DFT results

| formula | space group | system | lab value | method | remark | result |
|---|---|---|---|---|---|---|
| LiBiBr4 | - | nanosheet | - | PBEsol | - | valence band maximum below the vacuum level 7.0 eV |
| LaYS3 | P3m1 | - | LaYS3 (P21/m): band gap = 2.0 eV (at an unstated temperature) | GW (G₀W₀@PBE) | - | calculated smallest valence-to-conduction band gap at the same k-point 3.114 eV |
| Cd3Ge2MgO6 | P4mm | - | - | rVV10 | doubtful | near-Fermi-level density of states (DOS, window half-width ≈ 0.4 eV) 0.098 states/eV per atom |
| Mn3Co3AsP2 | No. 189 | +4.5% [1-100]/[11-20] shear strain | - | r2SCAN | doubtful: it includes the strain energy of another functional's geometry | strain energy per atom 7.388 meV atom⁻¹ |
| Mn2SeTe | No. 187 | uniaxially strained by -3.6% along [0001] | Mn2SeTe (alloy, P63mc): band gap = 2.7 eV (film, UV-visible optical transmission) | LAK | - | calculated smallest valence-to-conduction band gap at the same k-point 1.042 eV |
| EuCd2Ag3 | No. 65 | - | - | PBEsol | - | ΔH_f -0.2 eV/atom |
| ZrTi3Te4P2 | - | sheet, +3% biaxial strain in its plane | - | PW91 | - | near-Fermi-level density of states (DOS, window half-width ≈ 0.2 eV) 0.380 states/eV per atom |
| wurtzite GeC | P63mc | at 1.5 GPa | - | WC | - | calculated smallest valence-to-conduction band gap at the same k-point 2.860 eV |
| Zr3Mo3C2N4 | No. 164 | - | - | PBEsol | - | near-Fermi-level density of states (DOS, window half-width ≈ 0.4 eV) 0.485 states/eV per atom; G_VRH 100.0 GPa; Hill-averaged Young's modulus 267.5 GPa; second-order elastic constant C11 416.0 GPa; second-order elastic constant C12 158.1 GPa; second-order elastic constant C13 188.3 GPa |
| CrMnO4 | No. 11 | - | - | MACE-MPA-0 (machine-learned potential) | without LO-TO splitting | highest optical phonon frequency at Γ 558 cm^-1 |
| PbZr3O4H6 | No. 225 | at 12 gigapascals | - | mBJ | - | calculated smallest valence-to-conduction band gap at the same k-point 2.459 eV |
| KBa2V3O9 | No. 164 | - | - | PBE+U | - | volume per atom 12 A^3/atom |